Computed values

Calculations on SrAcAsTe (P4/nmm) with HSE06 yield a calculated band gap E_g of 0.81 eV.
Calculations on KMn3O6 (P21/c) with r²SCAN+U yield a calculated smallest direct gap of 1.34 eV.
With HSE06, we obtain for LiBeN (P21/c) a calculated smallest direct gap of 4.44 eV.
Calculations on tin diselenide (SnSe2) (I-42d) with HSE06 yield a calculated band gap E_g of 2.33 eV. Measurements on SnSe2 (phase not stated) find a band gap of 1.0 eV (single crystal, indirect, forbidden transitions, optical absorption).
With r2SCAN, we obtain for C15 YFe2 a largest atomic magnetic moment of 2.58 μB, a μ_0M of 0.86 T, a magnitude of the spin polarisation P at the Fermi energy of 75 % and a lowest energy among non-FM spin configurations, referenced to FM of 54.1 meV per magnetic atom. When YFe2 (Fd-3m) is measured, the ordered moment is 1.77 μB (MgCu2 type, for Fe) and the saturation moment per atom is 0.967 μB (0 K).
Calculations on Be2MnO3 (Pca21) with r²SCAN+U+rVV10 (remark: the magnetic order is undecided) yield a largest atomic magnetic moment of 4.10 μB, a μ_0M of 0.00 T and a lowest energy among non-FM spin configurations, referenced to FM of -22.8 meV per magnetic atom.
Calculations on Ti3ZnN (Pm-3m) with r2SCAN yield a shear modulus of elasticity of 99 GPa and a tensile modulus of 250 GPa.
Calculations on NaLa2FeO6 (R-3) with r²SCAN+U yield a theoretical density of 6.10 g/cm^3 and an E_hull (compound itself excluded from the hull) of 15 meV atom⁻¹.
With PBE, we obtain for Cs3MnBr5 (I4/mcm) a calculated smallest direct gap of 2.80 eV.
With r2SCAN, we obtain for Al2CrSe4 (P42/mnm) a ΔE_f of -0.87 eV/atom.
With PBE, we obtain for zirconium diarsenide (ZrAs2) (Pnma) a theoretical density of 6.90 g/cm^3, an E_hull (compound itself excluded from the hull) of -79 meV atom⁻¹, a crystal binding energy relative to isolated atoms of 4.90 eV/atom and an electronic density of states at the Fermi level N(E_F) of 0.12 per eV per atom.
With HSE06, we obtain for Lu2HgF8 (Cm) a calculated smallest direct gap of 5.53 eV, a calculated band gap with SOC of 5.25 eV, a theoretical density of 8.29 g/cm^3 and an E_hull (compound itself excluded from the hull) of 47 meV atom⁻¹.
Calculations on NaCrGe2O6 (C2/c) with PBE yield a theoretical density of 4.41 g/cm^3, an E_hull (compound itself excluded from the hull) of 21 meV atom⁻¹ and a crystal binding energy relative to isolated atoms of 4.90 eV/atom.
With r²SCAN's harmonic phonons, we obtain for RbAgF2 (Cmcm) a ΔE_g(ZPR) at fixed lattice constants with r²SCAN phonons of -296 meV and a phonon-induced bandgap shift ΔE_g at T = 300 K (r2SCAN phonons, no thermal expansion) of -451 meV.
Calculations on uranyl chloride (UO2Cl2) (C2/m) with r²SCAN+U yield a volume per atom of 35.5 Å³/atom. Experimentally, UO2Cl2 (Pnma) has a volume of 20.99 Å³/atom (diffraction).
With r2SCAN, we obtain for EuBeF4 (I41/a) (remark: the magnetic order is undecided) a largest atomic magnetic moment of 6.79 μB, a μ_0M of 1.10 T and a lowest energy among non-FM spin configurations, referenced to FM of 0.0 meV per magnetic atom.
Calculations on SrTiN2 (P4/nmm) with r2SCAN yield a shear modulus of elasticity of 56 GPa and a tensile modulus of 147 GPa.
Calculations on K2Cu2ZnO4 (I4/mmm) with r2SCAN yield a ΔE_f of -1.10 eV/atom.
With r2SCAN, we obtain for LuSc3O6 (R3) a theoretical density of 5.56 g/cm^3, an E_hull (compound itself excluded from the hull) of 43 meV atom⁻¹ and a crystal binding energy relative to isolated atoms of 7.16 eV/atom.
Calculations on N3S4Br (Cmcm) with r²SCAN+D4 yield a ΔE_f of 0.39 eV/atom.
Calculations on Li2RhF7 (Cccm) (species: F2) with PBE yield a ΔE for F2 release of 1.56 eV per molecule and a relative mass loss Δm/m_0 for the first F2 release step of 7.6 %.
With r2SCAN, we obtain for V2BeB3 (P63/mmc) a shear modulus of elasticity of 243.5 GPa and a tensile modulus of 558 GPa.
With r²SCAN+rVV10, we obtain for CsBi2CuS4 (C2/m) a volume per atom of 26.4 Å³/atom. In experiments on CsBi2CuS4 (Cmc21), the volume is 26.35 Å³/atom (diffraction).
With HSE06, we obtain for Hg3Te2I2 (C2) a calculated band gap E_g of 2.31 eV. Measurements on Hg3Te2I2 (C2/c) find a band gap of 1.93 eV.
Calculations on Tm3NiGe5 (R32) with PBE yield a theoretical density of 8.71 g/cm^3, an E_hull (compound itself excluded from the hull) of 113 meV atom⁻¹ and an electronic density of states at the Fermi level N(E_F) of 0.44 per eV per atom.
With r²SCAN+rVV10, we obtain for Mg(OH)2·3H2O (Cc) a theoretical density of 1.88 g/cm^3, an E_hull (compound itself excluded from the hull) of 47 meV atom⁻¹ and a crystal binding energy relative to isolated atoms of 3.80 eV/atom.
Calculations on Sm2ZnBi4 (P-4m2) with r²SCAN+rVV10 (remark: 4f moments left out) yield a total magnetic moment per atom of 0.00 μB per atom.
With PBE, we obtain for NbSiP (P4/nmm) a total magnetic moment per atom of 0.00 μB per atom.
Calculations on Mn2FeF6 (C2/m) with r²SCAN+U yield a total magnetic moment per atom of 0.67 μB per atom.
With HSE06, we obtain for Cs2PtAt6 (Fm-3m) a calculated band gap E_g of 0.44 eV.
With r2SCAN, we obtain for Na5Mo3S8 (R3m) a total magnetic moment per atom of 0.00 μB per atom.
With PBEsol, harmonic, we obtain for LiNbN2 (P21/m) a PBEsol frequency of the lowest zone-center optical mode (imaginary given as negative) of 52 cm-1, a PBEsol maximum zone-center phonon frequency without the nonanalytic term of 705 cm-1, a PBEsol frequency of the softest cell-doubling mode (negative values denote imaginary modes) of 13 cm-1, a most negative phonon frequency (PBEsol, 0 if no imaginary modes) of 0 cm-1, a maximum phonon frequency (PBEsol) of 727 cm-1 and an average phonon frequency (PBEsol) of 378 cm-1.